r²SCAN+rVV10 run on Cd1 In2 P4 Sn1 (P-42m) finished: bulk modulus B = 69 GPa
r2SCAN run on Li8 O30 Sb5 Ta3 W2 (P1) finished: bulk modulus B = 137 GPa
r2SCAN run on Ca2 N2 Ni1 (I4/mmm) finished: bulk modulus B = 93 GPa
r²SCAN+rVV10 run on In4 Li1 P3 Te2 (I-4m2) finished: bulk modulus B = 48 GPa
r2SCAN run on Sc2SiS (I41/amd) finished: bulk modulus B = 89 GPa
r²SCAN+rVV10 run on LiY2MgSn2Bi2 (P-4m2) finished: bulk modulus B = 54 GPa
r2SCAN run on Ag1 B1 O2 (Cc) finished: bulk modulus B = 25 GPa
r²SCAN+rVV10 run on Ag1 B2 Cu1 S4 (I-4) finished: bulk modulus B = 113 GPa
r²SCAN+rVV10 run on Ca2 Nb1 O6 Ti1 (P2_1/c) finished: bulk modulus B = 188 GPa
r2SCAN run on AlB2-type TiB2 (P6/mmm) finished: bulk modulus B = 261 GPa [observed: bulk modulus = 260 GPa (powder, high-pressure X-ray diffraction)]
r2SCAN run on Al6 O12 Te1 (R-3) finished: bulk modulus B = 248 GPa
r2SCAN run on Chevrel MgMo6S8 finished: bulk modulus B = 72 GPa